DFT results

According to BLYP, face-centered cubic lead has a bulk modulus K of 32 GPa. In the lab, it shows a bulk modulus of 42 GPa (fcc (cF4), powder, 300 K, energy-dispersive XRD in diamond-anvil cell).

At the BEEF-vdW level, Ca2CuO3 (space group Immm) shows a bulk modulus K of 104 GPa.